First-principles data

crystal, space group, case, theory, remark, result, lab value
Mn2TiS4 (manganese titanium sulfide), "C2/m, No. 12", "(010) slab, 6.6 Å thick layer", PBEsol, -, work function 5.01 eV, -
LiInS2, Pna21, -, PBEsol, -, calculated smallest direct gap 2.224 eV, band gap 3.59 eV (298 K)
SnHg3S4 (tin mercury sulfide), "I-42m, No. 121", -, LDA, -, hole mass (harmonic mean over directions) 0.891 m_e, -
PdAs2O6, "P-31m, No. 162", "(11-20) slab, 9.8 Å thick layer", PBEsol, -, electron affinity 6.39 eV, -
Mg-Pd-Al compound Mg4PdAl, "I422, No. 97", "(100) slab, 10.1 Å thick layer", PBEsol, -, surface energy 0.98 J/m², -
Ca2MnBr6, C2/m, -, rVV10, -, shear modulus (Hill average) 9.20 GPa; Young's modulus (Hill average) 23.83 GPa; largest spin moment on one atom 4.528 μB; Poisson's ratio (Hill average) 0.296, -
AlIn2PSb2, "Cm, No. 8", "Mg_Al (next to 2 P and 2 Sb), site fraction 1/6", r2SCAN+SOC, doubtful: it includes the strain energy of another functional's geometry, substitution energy -0.22 eV, -
Ti5Pt3, Cmmm, "Co substituting for Pt (next to 4 Pt and 8 Ti), 1 in 12", HSE06, -, density of states within about 0.4 eV of the Fermi level 0.729 states/eV per atom, -
ilmenite-type TiZnO3, "R-3, No. 148", "Rh_Ti, site fraction 1/8", PBEsol+SOC, -, "net spin moment of the cell 0.928 μB; largest spin moment on one atom 0.483 μB; largest orbital moment on one atom, in size 0.174 μB", -
CuMg2TeO6, "P1, No. 1", "neutral V_O (site 5 of 6), 30-atom simulation cell", HSE06, -, calculated gap between filled and empty levels 1.799 eV; net spin moment of the cell 3 μB; largest spin moment on one atom 0.784 μB, -
CaRh3Sn2, P6mm, "La substituting for Ca, 1 in 6", r2SCAN+rVV10+SOC, -, substitution energy -1.17 eV, -
YInGaN3, -, "(100) film, about 11 Å thick (on the ordered crystal's own axes), with Sb for the outermost N", PBEsol, -, calculated band gap 0.20 eV, -
ZrNbN (zirconium niobium nitride), "P4/nmm, No. 129", -, PBEsol, -, density of states within about 0.2 eV of the Fermi level 0.450 states/eV per atom; shear modulus (Hill average) 101.9 GPa; Young's modulus (Hill average) 264.0 GPa; elastic constant C11 315.7 GPa; elastic constant C12 176.0 GPa; elastic constant C13 138.8 GPa, -
Ni-In compound Ni3In, "I4/mmm, No. 139", -, PBEsol, -, energy of formation -0.08 eV per atom, "Ni3In (P63/mmc): formation enthalpy -46.93 kJ/mol (298.15 K, experimental value quoted from Schmid)"
Ti-Fe-Ga compound Ti3Fe4Ga, "P4/mmm, No. 123", "(110) slab, 4.1 Å thick layer", PBEsol+SOC, doubtful, work function 4.32 eV, -
La-Au-Ag compound La3Au2Ag3, "P-62m, No. 189", -, HSEsol, -, density of states within about 0.4 eV of the Fermi level 0.612 states/eV per atom, -